DFT results

Li2CuFeF7 (Imma) was studied in PBE+U, where its largest single-site spin moment (m_max) equals 4.410 μ_B. RbNiCl₃ (P6₃/mmc) (+2% uniaxial strain along [0001], other dimensions held) was studied in DFT (PBEsol), where its largest single-site spin moment (m_max) equals 1.428 μ_B. In the lab, unstrained RbNiCl3 (P63/mmc) shows an ordered moment of 1.3 μB (for Ni, neutron diffraction).